## pyrite-type lead(IV) oxide in Pa-3, (110) facet, 7.6 Å film
HSE12s results
calculated VBM–CBM gap: 1.02 eV
expt.: bulk PbO2 (β, P42/mnm): optical gap 1.7 eV

## BaLa3 in P4/mmm, (110) surface, 10.5 Å film
hybrid DFT (HSE06) results
calculated VBM–CBM gap: 0.00 eV

## Sc3AsTe in P21/m, (010) surface, 5.9 Å film
DFT (PBEsol) results
calculated VBM–CBM gap: 0.00 eV

## tetragonal PtCo3 in I4/mmm
HSEsol results
calculated VBM–CBM gap: 0.00 eV

## monoclinic Nb2PtSe6 in C2/m
r2SCAN+rVV10+SOC results
calculated VBM–CBM gap: 0.00 eV

## tetragonal NiMnYGe2 in I-4m2
hybrid DFT (HSE06) results
calculated VBM–CBM gap: 0.00 eV

## monoclinic Sn2Pb3S2Te3 in Cm, (010) facet, 8.7 Å film
hybrid DFT (HSE06) results
calculated VBM–CBM gap: 1.23 eV

## tetragonal Nb2Ti in I4/mmm, (100) facet, 11.4 Å film
hybrid DFT (HSE06) results
calculated VBM–CBM gap: 0.00 eV

## Li4BaBi2 in R-3m
hybrid DFT (HSE06) results
calculated VBM–CBM gap: 0.90 eV

## tetragonal Zr4Mg3 in I4/mmm, (101) facet, 9.1 Å film
DFT (PBEsol) results
calculated VBM–CBM gap: 0.00 eV

## SrLaAgTe3 in P21/m
hybrid DFT (HSE06) results
calculated VBM–CBM gap: 1.49 eV

## BiAuO2, (001)-oriented slab, about 12 Å thick (on the ordered crystal's own axes), with As for the outermost Bi
HISS results
calculated VBM–CBM gap: 2.42 eV

## iridium
v2-sregTM results
calculated VBM–CBM gap: 0.00 eV
expt.: band gap 0 eV (a metal, no gap)

## tetragonal Cu2Ti3 in I4/mmm
hybrid DFT (HSE06) results
calculated VBM–CBM gap: 0.00 eV

## orthorhombic ScMg2LiTe4 in Fmm2
DFT (PBEsol) results
calculated VBM–CBM gap: 2.06 eV

## orthorhombic NiNbSi in Pnma
hybrid DFT (HSE06) results
calculated VBM–CBM gap: 0.00 eV

## monoclinic AuSrSbTe3 in P21/m
HSE12 results
calculated VBM–CBM gap: 0.93 eV

## Y5Te, (110)-oriented slab, about 13 Å thick
hybrid DFT (HSE06) results
calculated VBM–CBM gap: 0.00 eV

## triclinic RbCsSe6 in P1
GW (G₀W₀@r2SCAN) results
calculated VBM–CBM gap: 2.46 eV

## tetragonal IrSrGe3 in I4mm, (100) facet, 8.9 Å film
hybrid DFT (HSE06) results
calculated VBM–CBM gap: 0.00 eV

## Zr2Co2Cu in P4/mbm, (101) surface, 12.2 Å film
HSE12s results
calculated VBM–CBM gap: 0.00 eV

## orthorhombic NiPt2Ti3Ge3 in Imm2, (100) facet, 8.2 Å film
hybrid DFT (HSE06) results
calculated VBM–CBM gap: 0.28 eV

## Hf6InGaN in P3m1
DFT (r2SCAN) results
calculated VBM–CBM gap: 0.00 eV

## rhombohedral RbCsHCl in R3m, (11-20) facet, 4.5 Å film
HSE12s results
calculated VBM–CBM gap: 3.65 eV